First-principles data

[GGA-PBEsol] MnZnTe2 in R-3m, +2.4% uniaxial strain along [0001]: lattice constant a = 3.852 Å, lattice constant c = 20.73 Å, theoretical density = 7.025 g cm⁻³, mean nearest-neighbor separation = 2.782 Å, shortest Mn–X distance (X in the first shell) = 2.748 Å, longest Mn–neighbour distance in the first coordination sphere = 2.748 Å
[GLLB-SC] Cd4SeTe3 in P3m1, under biaxial strain of +2% in the (0001) plane, other dimensions fixed: computed direct band gap = 0.864 eV
[PBE+D3(BJ)] VAsCl in P3m1, under biaxial strain of +2% in the (0001) plane: lattice strain perpendicular to the (0001) planes = -1.285 %
[GFN1-xTB (tight binding)] NbTi3O8 in C2/m, -1.2% biaxial strain in the (001) plane: average volume per atom = 9 Å³/atom
[DFT-LDA] alpha-diniobium carbide in Pnma, under biaxial strain of +2.25% in the (001) plane: mean density of states in a window of roughly ±0.4 eV centred on E_F = 0.502 states/eV per atom
[PET-OMat-S (machine-learned potential)] Ta3TiB4 in Pm-3m: polycrystalline longitudinal elastic wave velocity v_l = 5.999 km/s, transverse wave speed c_T in a polycrystalline solid = 3.390 km/s, Debye temperature from elastic constants = 490.4 K
[HSE06@PBE] NaBi2NbO6 in P4mm: computed direct band gap = 2.997 eV
[GGA-PBE] HgZrH6 in R-3m: mean density of states in a window of roughly ±0.2 eV centred on E_F = 0.216 states/eV per atom
[GGA-PBEsol] K2CuGaF6 in Fm-3m, at 3 GPa: computed direct band gap = 0.148 eV
[GGA-PBE] fcc ruthenium: average volume per atom = 14 Å³/atom; vs expt.: Ru (P63/mmc): volume 13.55 Å³/atom (diffraction)
[GGA-PBE] manganese(II) iodide, 2D form, uniaxial strain of -1% parallel to the shortest primitive vector: CBM depth below vacuum = 4.1 eV
[r²SCAN] cadmium antimonide in P4/mmm (remark: doubtful): Fermi-surface average of v_F = 10.36 10⁵ m/s
[PET-OMAD-S+D3(BJ) (machine-learned potential)] Ga3AlN4 in P3m1, -1.5% uniaxial strain along [0001]: energy relative to the unstrained structure = 2.645 meV/atom, uniaxial normal stress (compression negative) = -5.150 GPa
[PBE+U] Sr2Sn2VO6 in Cmce: maximum local spin moment = 0.970 Bohr magnetons
[GGA-PBEsol] Y2InGaO6 in P-6m2, lattice fixed to that of Sc2InGaO6: computed electronic band gap = 2.5 eV
[GGA-PBEsol] MoReSe2Te2 in P3m1 (remark: doubtful: it includes the strain energy of another functional's geometry): heat of formation = -0.2 eV per atom
[GGA-PBEsol] HgMg3S3Te in Cm (remark: doubtful): hole conductivity effective mass (directional harmonic mean) = 0.463 m_e
[GGA-PBEsol] zirconium nitride in P63/mmc, under biaxial strain of +1.6% in the (0001) plane: average volume per atom = 12 Å³/atom; vs expt.: unstrained ZrN (Fm-3m): volume 11.99 Å³/atom (diffraction)
[GGA-PBEsol] ZrNbN2 in Imma, +1% strain along the [100] axis, no transverse cell relaxation: computed electronic band gap = 0.0 eV
[GGA-PBE] K2Ag2SeTe in P4mm: average volume per atom = 29 Å³/atom
[GFN1-xTB (tight binding)] PtCu6 in R-3m, -3% biaxial strain in the (0001) plane: average volume per atom = 14 Å³/atom
[DFT-LDA] Pd2NCl in P-4m2 (remark: without LO-TO splitting): highest-frequency Γ mode without LO–TO splitting = 741 1/cm
[MACE-MPA-0 (machine-learned potential)] T′-lanthanum cuprate: heat of formation = -2.8 eV per atom
[GGA-PBE] CsFeSe2 in Immm, spins ferromagnetic: heat of formation = -0.7 eV per atom
[PET-OMat-S (machine-learned potential)] GeSi3O8 in P3: average volume per atom = 17 Å³/atom
[r2SCAN+rVV10] Cu3Sb2P4 in P-43m: mean density of states in a window of roughly ±0.2 eV centred on E_F = 0.513 states/eV per atom
[AM05] NaLiTa2O6 in R3, under biaxial strain of -1% in the (10-10) plane: hole conductivity effective mass (directional harmonic mean) = 2.474 m_e
[GGA-PBEsol] A15 V3Ge in Pm-3n, lattice fixed to that of V3Si: net magnetization = 0.0 Bohr magnetons per atom
[r²SCAN] cubic CsPbBr3 in Pm-3m, -2.4% uniaxial strain along [111]: energy relative to the unstrained structure = 1.058 meV/atom, uniaxial normal stress (compression negative) = -0.322 GPa
[DFT-LDA] Sr2TiRuO6 in P4/mmm, +4.5% shear deformation between [100] and [001]: net magnetization = 0.0 Bohr magnetons per atom
[HSE06@PBE] SnGeSe2 in Pmc21, -1.5% uniaxial strain along [100]: computed direct band gap = 1.530 eV
[GGA-PBE] lead metasilicate in Pm-3m: heat of formation = -1.8 eV per atom; vs expt.: PbSiO3 (phase not stated): formation enthalpy -1145.7 kJ/mol, or -2.3749 eV/atom (298 K)